Simulation summary

| formula | space group | theory | result | lab value |
|---|---|---|---|---|
| Y2UN3 | Immm, orthorhombic | DFT-r2SCAN | magnetic moment 0.00 μB/atom | - |
| KBaNbO4 | C2/m, monoclinic | DFT-r2SCAN | optical dielectric constant 3.07; lowest optical phonon frequency at Γ 26 cm^-1; maximum phonon frequency ω_max at Γ (with NAC) 838 cm^-1 | - |
| CsRbV2H6 | P-6m2, hexagonal | DFT-HSE06 | calculated VBM–CBM gap 3.62 eV | - |
| lead carbodiimide | Pnma, orthorhombic | DFT-HSE06 | calculated VBM–CBM gap 2.51 eV | - |
| NiTiO2F2 | I4_1md, tetragonal | r2SCAN+U | largest atomic magnetic moment 1.73 μ_B; magnetic polarization J 0.00 T; energy of the lowest non-ferromagnetic order relative to the ferromagnetic state -3.8 meV per magnetic atom | - |
| Mg3Co2Fe2O8 | C2/m, monoclinic | r2SCAN+U | average volume per atom 9.8 A^3/atom | - |
| CaLu2O4 | Cmcm, orthorhombic | DFT-PBEsol | average volume per atom 13.1 A^3/atom | CaLu2O4 (Pnma): volume = 13.29 Å³/atom (diffraction) |
| LaCuSi | P-6m2 | DFT-r2SCAN | average volume per atom 21.4 A^3/atom | LaCuSi (P63/mmc): volume = 21.41 Å³/atom (diffraction) |
| Be2CrF6 | I4/m | r2SCAN+U | average volume per atom 14.4 A^3/atom | - |
| Cu2Mn2OSe2 | I4/mmm, tetragonal | DFT-r2SCAN | magnetic moment 0.00 μB/atom | - |
| orthorhombic caesium lead bromide | - | DFT-r2SCAN | electronic contribution to the dielectric constant from r2SCAN 4.09 | - |
| LiBeN | P6_3/mmc, hexagonal | r2SCAN+rVV10 | mass density 2.17 g cm⁻³; cohesive energy (E_coh) 4.42 eV/atom | - |
| MnCrF6 | R-3 | DFT-r2SCAN | magnetic moment 0.00 μB/atom | - |
| ReCoB | Pnma | DFT-PBE | shear modulus 128.9 GPa; Young's modulus E 344 GPa | - |
| CsRhMo2Te6 | P-1 | r2SCAN+rVV10 | magnetic moment 0.00 μB/atom | - |
| AuGaAl | F-43m, cubic | DFT-r2SCAN | mass density 8.90 g cm⁻³; energy above the lowest-energy combination of other phases 3 meV per atom; cohesive energy (E_coh) 3.64 eV/atom; DOS at the Fermi level 0.28 per eV per atom | - |
| Zn2MnCr3O8 | P2/c, monoclinic | r2SCANh | formation energy from the elements -2.26 eV/atom | - |
| Sr2Cu3O4Cl2 | I4/mmm, tetragonal | DFT-PBE | magnetic moment 0.00 μB/atom | - |
| YMnPt | P6_3/mmc, hexagonal | DFT-r2SCAN | mass density 9.14 g cm⁻³; energy above the lowest-energy combination of other phases 133 meV per atom; cohesive energy (E_coh) 5.12 eV/atom; DOS at the Fermi level 0.56 per eV per atom | - |
| CrRu2Os2 | P63/mmc | DFT-r2SCAN | largest atomic magnetic moment 2.57 μ_B; magnetic polarization J 0.00 T; modulus of the electron spin polarization P(E_F) 0.0 %; energy of the lowest non-ferromagnetic order relative to the ferromagnetic state -155.1 meV per magnetic atom | - |
| Cs4Sn2S5 | Cm, monoclinic | DFT-HSE06 | calculated VBM–CBM gap 3.09 eV | - |
| UW4C4 | I4/m | DFT-r2SCAN | formation energy from the elements -0.16 eV/atom | - |
| KLu2AuO4 | P-3m1, trigonal | r2SCAN+rVV10, Reuss's bound at 300 K | bulk modulus (Reuss bound) at 300 K calculated with r²SCAN 107 GPa | - |
| BaHgOTe | P6_3mc, hexagonal | HSEsol | formation energy from the elements -1.47 eV/atom | - |